First-principles data

Task: estimate the PET-OMat-S (machine-learned potential) result for cubic YO (No. 225).
Answer: V/N 13.9 Å3/atom

Q: What does MACE-MPA-0 (machine-learned potential) give for orthorhombic NiSiS (No. 29)?
A: The V/N is 14.6 Å3/atom.

Measurements on C4OS5 (Pc) at ambient pressure find a volume of 18.66 Å³/atom (294 K, diffraction).
Q: What does r²SCAN+D4 give for monoclinic C4OS5 (No. 7) (at 4 GPa)?
A: The V/N is 15.1 Å3/atom.

Q: What does CHGNet 0.3.0 (machine-learned potential) give for monoclinic PbHgMg4Se4Te2 (No. 8) (-1.5% biaxial strain parallel to (010))?
A: The V/N is 31.0 Å3/atom.

Task: estimate the PET-OMat-S (machine-learned potential) result for CaSbNO2 (I4/mcm).
Answer: V/N 12.6 Å3/atom

Q: What does DFT-PBEsol give for Co4NiVS8 (R3m)?
A: The V/N is 14.2 Å3/atom.

Task: estimate the GFN1-xTB (tight binding) result for B3 BeTe (under uniaxial strain of -1.2% in the [110] direction).
Answer: V/N 21.3 Å3/atom

Q: What does PET-OMAD-S (machine-learned potential) give for monoclinic GaZnAgS3 (No. 8) (-1% biaxial strain parallel to (001))?
A: The V/N is 20.2 Å3/atom.